First-principles data

HSE06 predicts that antifluorite Be2B [Fm-3m] has a second-order elastic constant C33 of 257 GPa, a second-order elastic constant C44 of 135 GPa and a second-order elastic constant C66 of 135 GPa. r2SCAN+D3 predicts that ordered In0.5Al0.5P [#122] has an E_f of -0.55 eV atom⁻¹. AM05 gives Heusler HfRu2Sn an a of 6.359 Å. r2SCAN+rVV10 gives rock-salt TiN [Fm-3m] a longitudinal sound velocity of 10.3 km s⁻¹, a S-wave velocity VS of 6.14 km s⁻¹ and a Debye temperature TD of 956 K. As measured, it has a longitudinal speed of sound of 9.4 km/s (Brillouin scattering), a transverse speed of sound of 5.72 km/s (Brillouin scattering) and a Debye temperature of 636 K (B1, calorimetric, computed per mole of metal atoms only, low-temperature specific heat). B3LYP predicts that stannite copper cadmium tin selenide has an average volume per atom of 26.2 Å3/atom. Experimentally, it has a volume of 24.26 Å³/atom (diffraction). PBE0 gives bismuth telluroiodide (BiTeI) [#156] a computed Eg (direct) of 2.56 eV. As measured, BiTeI (P-3m1) has a band gap of 0.38 eV. r2SCAN0 gives ilmenite iron(II) titanate (cell and ions relaxed in r2SCAN+U) a computed energy band gap of 3.47 eV. RPBE gives full-Heusler MnPd2Sn an average volume per atom of 17.1 Å3/atom. In experiments on MnPd2Sn (Fm-3m), the volume is 16.25 Å³/atom (diffraction). r2SCAN+rVV10 gives tellurantimony (antimony(III) telluride) a longitudinal sound velocity of 3.02 km s⁻¹, a S-wave velocity VS of 1.79 km s⁻¹ and a Debye temperature TD of 177 K. When it is measured, the longitudinal speed of sound is 2900 m/s, or 2.9 km/s (bulk reference value), the transverse speed of sound is 1.75 km/s (polycrystal, 300 K, resonant ultrasound) and the Debye temperature is 160 K. HSE06 gives rhombohedral potassium iodate an a of 6.283 Å and a unit-cell parameter c of 8.097 Å. r2SCAN+rVV10 gives melilite-type CdGe2OS6Sr2 a computed energy band gap of 2.91 eV. As measured, it has a band gap of 3.13 eV (powder, 295 K, diffuse reflectance). vdW-DF3-opt2 predicts that copper(I) azide (CuN3) [#88] has an average volume per atom of 12.4 Å3/atom. PBE0 predicts that Cs2Sb [Pnma] has a computed energy band gap of 1.34 eV. revPBE+D3 predicts that lillianite (Bi2Pb3S6) has a second-order elastic constant C33 of 98.0 GPa, a second-order elastic constant C44 of 11.9 GPa and a second-order elastic constant C66 of 41.9 GPa. MS2 predicts that AuCu3-type In3Tm has an average volume per atom of 23.4 Å3/atom. Measurements on it find a volume of 23.53 Å³/atom (diffraction). rev-vdW-DF2 predicts that O12P3RbTi2 [#167] has a bulk elastic modulus of 117 GPa. Experimentally, it has a bulk modulus of 104 GPa (R-3c, single crystal, high-pressure single-crystal XRD). HSE06 predicts that thallium bismuth telluride (TlBiTe2) [#166] has a computed energy band gap of 0.72 eV. G0W0 from HSE06 gives iron orthogermanate (Fe2GeO4) [#227] (cell and ions relaxed in r2SCAN+U) a computed energy band gap of 2.55 eV. In the lab, it shows an optical gap of 2.3 eV (spinel, single crystal, approximate, optical absorption edge). HSE06 predicts that alpha-zirconium tungstate has a computed energy band gap of 5.26 eV. Experimentally, it has a band gap of 4.0 eV. revPBE predicts that GeP4Rb4Se12 [#29] (remark: it relaxed far from the starting structure) has an average volume per atom of 38.4 Å3/atom. In experiments on it, the volume is 30.18 Å³/atom (293 K, diffraction). vdW-DF-cx gives yttrium nickel borocarbide (YNi2B2C) [#139] an a of 3.514 Å and a unit-cell parameter c of 10.363 Å. As measured, it has a = 3.526 Å (diffraction). revPBE+D3 gives InMnNi2 [#225] (remark: D3 may have made this false) a Ni spin magnetic moment ms of 0.36 μ_B and a Mn spin magnetic moment ms of 3.48 μ_B. Experiment gives it an ordered moment of 0.2 μB (for Ni, 50 K, neutron powder diffraction) and an ordered moment of 3.7 μB (for Mn, 15 K, XMCD). RPBE predicts that B20 cobalt monosilicide [#198] has an average volume per atom of 11.1 Å3/atom. GGA-PBEsol gives C15 Mo2Zr a shear modulus (isotropic average) of 60.0 GPa, a polycrystalline elastic modulus E of 164 GPa, an orientation-averaged Poisson's ratio of 0.365, a second-order elastic constant C11 of 271 GPa, a second-order elastic constant C12 of 168 GPa and a second-order elastic constant C13 of 168 GPa. In the lab, it shows a shear modulus of 66.1 GPa (C15 Laves, polycrystal, corrected for porosity, sample contains 5% Mo, pulse-echo ultrasound).